Computed values

Formula	Space group	Functional	Result	experiment
PbZn2SiN4	Pmn21	Boltzmann equation in the hybrid HSE06	proportion of lattice thermal conductivity due to interband phonon tunnelling at room temperature (Boltzmann transport, HSE06) 0.43 %; ratio of maximum to minimum directional lattice thermal conductivity at room temperature from the Boltzmann transport equation with HSE06 1.28; HSE06 lattice thermal conductivity along the least conductive direction at room temperature 25.5 W/m·K; HSE06 mean relative line width of the phonon modes at room temperature from the Peierls-Boltzmann equation 0.76 %; orientationally averaged κph at room temperature from the BTE with HSE06 force constants 29.62 W/m·K	-
Ga3InO6	Cm	HSE06 hybrid DFT	theoretical Eg^dir 3.76 eV; density ρ 6.11 g/cm3; signed distance to the hull of all other phases (positive above) 23 meV atom⁻¹	In0.5Ga1.5O3 (alloy, monoclinic beta-Ga2O3 type (dominant), C2/m): band gap 4.55 eV (film)